DFT results

* Ag2HgGeS4 (I-4): PET-MAD-S 1.6 (machine-learned potential) (remark: without LO-TO splitting) highest phonon wavenumber at q = 0 (without LO–TO splitting) 349 cm⁻¹
* C15 ScNi<sub>2</sub>: RPBE average volume per atom 14.2 Å³ per atom [experimental value: volume = 13.72 Å³/atom (diffraction)]
* NbAgSi<sub>2</sub> (#129): PET-OMAD-S (machine-learned potential) formation energy from the elements -0.31 eV/atom
* Na<sub>2</sub>SnSe<sub>3</sub> (#2): DFT (PBEsol) computed E<sub>g</sub> (direct) 1.095 eV
* spinel cobalt rhodite, at 2 GPa: PW91 largest on-site spin moment 2.431 Bohr magnetons [experimental value: CoRh2O4 (cubic spinel, Fd-3m) at ambient pressure: ordered moment = 3.11 μB (for Co, 4 K, neutron powder diffraction)]
* HfSnSe<sub>4</sub> (#82): PBE0@PBE computed E<sub>g</sub> (direct) 2.742 eV
* Ni<sub>4</sub>SiGe<sub>3</sub> (#6): MACE-MPA-0 (machine-learned potential) average volume per atom 13.3 Å³ per atom
* Ta<sub>2</sub>Nb<sub>2</sub>AsBi<sub>3</sub> (#5), +2% biaxial strain in the (001) plane, other dimensions held: DFT (PBE) density of states within about 0.2 eV of the Fermi energy 0.291 states/eV per atom
* TaNbBi2 (Imm2): PET-OMAD-S (machine-learned potential) average volume per atom 22.4 Å³ per atom
* TaNbO<sub>5</sub> (#107): B3LYP computed band gap 3.04 eV
* SnGeO<sub>2</sub> (#107): DFT-LDA (remark: doubtful: it includes the strain energy of another functional's geometry) energy relative to the P4/nmm ordering 3.078 meV/atom
* Al<sub>2</sub>PAs (#160): PBE+D4 directional harmonic mean hole mass ⟨1/m<sub>h</sub>*⟩⁻¹ 0.285 m_e, G<sub>VRH</sub> 44.97 GPa, polycrystalline Young's modulus (Hill) 113.6 GPa, C<sub>11</sub> 148.8 GPa, C<sub>12</sub> 50.18 GPa
* Fe2CoPd5 (P4/mmm), -0.75% biaxial strain in the (100) plane: EAM (force field) average volume per atom 13.6 Å³ per atom
* Ta3Al (Pm-3n), on the lattice of W3Al: DFT (PBEsol) frequency of the lowest Γ-point optical mode (negative values denote imaginary frequencies) -72.52 cm⁻¹
* NaCaLaBr<sub>6</sub> (#149): DFT (PBEsol) directional harmonic mean hole mass ⟨1/m<sub>h</sub>*⟩⁻¹ 1.076 m_e
* lead scandium tantalate (Pb<sub>2</sub>ScTaO<sub>6</sub>) (#38): DFT (PBEsol) frequency of the lowest Γ-point optical mode (negative values denote imaginary frequencies) 44.36 cm⁻¹, average electronic part of the relative permittivity 6.248, n<sub>avg</sub> (long-wavelength limit, mean over directions) 2.500 [experimental value: Pb2ScTaO6 (perovskite): refractive index = 2.489 (single crystal, at 590 nm, prism critical angle)]
* Pb3Sn2Se2Te3 (I4mm): HSE06 hybrid DFT computed band gap 0.44 eV
* WCrO6 (P4cc): PET-MAD-S 1.6 (machine-learned potential) average volume per atom 12.7 Å³ per atom
* Pt<sub>4</sub>GeSi (#187), on the lattice of Ru4GeSi: r2SCAN meta-GGA density of states within about 0.2 eV of the Fermi energy 0.460 states/eV per atom
* Ga<sub>2</sub>CS (#156): DFT (PBEsol) C<sub>44</sub> 34.94 GPa, polycrystalline longitudinal elastic wave velocity v<sub>l</sub> 5.866 km/s, aggregate shear-wave velocity V<sub>S</sub> 3.422 km/s, Debye temperature derived from elastic moduli 449.9 K
* zinc telluride (ZnTe) (#186): DFT-LDA (remark: without LO-TO splitting) highest phonon wavenumber at q = 0 (without LO–TO splitting) 218 cm⁻¹ [experimental value: ZnTe (zinc blende, F-43m): highest zone-centre phonon = 177 cm⁻¹ (single crystal, 300 K, off-resonance Raman)]
* InGaBP<sub>3</sub> (#8): MACE-MPA-0 (machine-learned potential) average volume per atom 19.1 Å³ per atom
* Sn<sub>2</sub>GeSiO<sub>8</sub> (#47): SevenNet-l3i5 (machine-learned potential) (remark: without LO-TO splitting) highest phonon wavenumber at q = 0 (without LO–TO splitting) 802 cm⁻¹
* cubic perovskite BTO, +2% uniaxial strain along [111], other dimensions held: DFT (PBEsol) elastic strain energy 5.129 meV/atom, uniaxial normal stress (compression negative) 6.608 GPa